wurtzite ZnO with Co on 4.17% of the cation sites, stress-free, one quasi-random Zn46Co2O48 cell by r²SCAN+rVV10 (remark: not checked against measurements) -> cell parameter a 3.225 Å, lattice parameter c 5.197 Å
Sn (I4$_1$/amd), white-tin-type structure by RPBE -> unit-cell edge length a 6.002 Å, c 3.248 Å
zinc blende AlN with As on 2.08% of the anion sites, stress-free, Al48N47As cell by LDA (remark: not checked against measurements) -> cell parameter a 4.367 Å
Ca-Sn codoped zincblende GaN with 8.33% and 8.33% of the cations replaced, respectively, stress-free, one quasi-random Ga40Ca4Sn4N48 cell by LDA (remark: not checked against measurements) -> cell parameter a 4.550 Å
zinc blende AlN with Li on 8.33% of the cation sites and Si on 16.7% of the cation sites, stress-free, one quasi-random Al36Si8Li4N48 cell by r²SCAN+rVV10 (remark: not checked against measurements) -> cell parameter a 4.340 Å
rocksalt-structured GaN with 16.7% of its cation sites taken by Zn and 16.7% by Ge, stress-free, one quasi-random Ga32Zn8Ge8N48 cell by r2SCAN (remark: not checked against measurements) -> cell parameter a 4.230 Å
Ni$_2$Si (Pnma), Co2Si-type structure, axes b < a < c by PBEsol -> unit-cell edge length a 4.920 Å, b lattice parameter 3.702 Å, c 7.010 Å [lab value: a = 7.061, b = 4.992, c = 3.741 Å (orthorhombic Co2Si-type, 300 K, Pbnm setting, powder x-ray diffraction, on the paper's own axes)]
(Zn, Nb) co-doped CaTiO$_3$ perovskite (1 Zn and 2 Nb on Ti sites per 8 f.u.), lowest arrangement found, stress-free, space group P1, pseudocubic axes a ≤ b ≤ c by r²SCAN+rVV10 (remark: not checked against measurements) -> lattice parameter along the a axis 3.832 Å, b-axis lattice constant 3.845 Å, c 3.860 Å, formula unit volume V$_{fu}$ 56.87 Å^3, mean octahedron–anion–octahedron bond angle 152.0 deg, max. cell-angle deviation from 90° 1.4 deg
zincblende Al$_{0.67}$Sc$_{0.33}$N with 4.17% of the anion sites occupied by P, stress-free, one quasi-random Al32Sc16P2N46 cell by r2SCAN (remark: not checked against measurements) -> cell parameter a 4.580 Å
Na-B codoped zincblende ZnO with 4.17% and 4.17% of the cations replaced, respectively, stress-free, one quasi-random Zn44Na2B2O48 cell by LDA (remark: not checked against measurements) -> cell parameter a 4.461 Å
Li-Hf codoped zincblende GaN with 4.17% and 8.33% of the cations replaced, respectively, stress-free, one quasi-random Ga42Hf4Li2N48 cell by PBEsol (remark: not checked against measurements) -> cell parameter a 4.538 Å
zinc blende AlN with Be on 16.7% of the cation sites and Sn on 16.7% of the cation sites, stress-free, one quasi-random Al32Be8Sn8N48 cell by r2SCAN (remark: not checked against measurements) -> cell parameter a 4.406 Å
Cu3Sn (Pmmn), D0a structure, axes b < c < a by RPBE -> unit-cell edge length a 5.606 Å, b lattice parameter 4.384 Å, c 4.918 Å [lab value: a = 4.32, b = 5.49, c = 4.74 Å (diffraction, on the paper's own axes)]
layered hexagonal (held flat) AlN with In on 4.17% of the cation sites and La on 4.17% of the cation sites, stress-free, one quasi-random Al44In2La2N48 cell by r²SCAN+rVV10 (remark: not checked against measurements) -> cell parameter a 3.346 Å, lattice parameter c 4.284 Å
delafossite CoPtO$_2$ by r2SCAN -> unit-cell edge length a 2.8224 Å, c 17.7883 Å [lab value: a = 2.823, c = 17.808 Å (delafossite, hexagonal setting, powder XRD)]
perovskite BaZrO3 with 2 Na for Ba and 1 O vacancy in 8 formula units, lowest arrangement found, stress-free, space group Pmm2, pseudocubic axes a ≤ b ≤ c by r²SCAN+rVV10 (remark: not checked against measurements) -> lattice parameter along the a axis 4.161 Å, b-axis lattice constant 4.163 Å, c 4.200 Å, formula unit volume V$_{fu}$ 72.77 Å^3, mean octahedron–anion–octahedron bond angle 171.8 deg
Ba,W-codoped polar orthorhombic Hf$_{0.5}$Zr$_{0.5}$O$_2$ (Pca2₁) with 6.25% Ba and 6.25% W on the cation sites, stress-free, one quasi-random Hf14Zr14Ba2W2O64 cell by r2SCAN (remark: not checked against measurements) -> cell parameter a 5.345 Å, b lattice parameter 5.113 Å, lattice parameter c 5.139 Å
rock salt AlN with Ga on 8.33% of the cation sites and Lu on 8.33% of the cation sites, stress-free, one quasi-random Al40Ga4Lu4N48 cell by r2SCAN (remark: not checked against measurements) -> cell parameter a 4.134 Å
(Zn, Ti) co-doped layered hexagonal GaN with 16.7% Zn and 16.7% Ti on the cation sites, layers held flat, clamped to the wurtzite phase's (0001) plane at 0% biaxial strain, one quasi-random Ga32Zn8Ti8N48 cell by r2SCAN (remark: not checked against measurements) -> cell parameter a 3.217 Å, lattice parameter c 4.955 Å
Al$_{0.75}$Sc$_{0.25}$N with 4.17% of anion sites occupied by As, in the layered hexagonal form held flat, stress-free, one quasi-random Al36Sc12N46As2 cell by LDA (remark: not checked against measurements) -> cell parameter a 3.404 Å, lattice parameter c 4.297 Å
wurtzite-type GaN with zinc substituted on 12.5% and germanium on 12.5% of the cation sites, stress-free, one quasi-random Ga36Zn6Ge6N48 cell by HSE06 (remark: not checked against measurements) -> cell parameter a 3.189 Å, lattice parameter c 5.187 Å
rocksalt-structured ZnO with 16.7% of its cation sites taken by Na and 16.7% by In, stress-free, one quasi-random Zn32Na8In8O48 cell by r2SCAN (remark: not checked against measurements) -> cell parameter a 4.378 Å
(Li, Ta) co-doped layered hexagonal GaN with 4.17% Li and 4.17% Ta on the cation sites, layers held flat, stress-free, one quasi-random Ga44Li2Ta2N48 cell by LDA (remark: not checked against measurements) -> cell parameter a 3.289 Å, lattice parameter c 4.664 Å
(Zn, Si) co-doped layered hexagonal GaN with 16.7% Zn and 16.7% Si on the cation sites, layers held flat, clamped to the wurtzite phase's (0001) plane at 0% biaxial strain, one quasi-random Ga32Zn8Si8N48 cell by LDA (remark: not checked against measurements) -> cell parameter a 3.124 Å, lattice parameter c 5.006 Å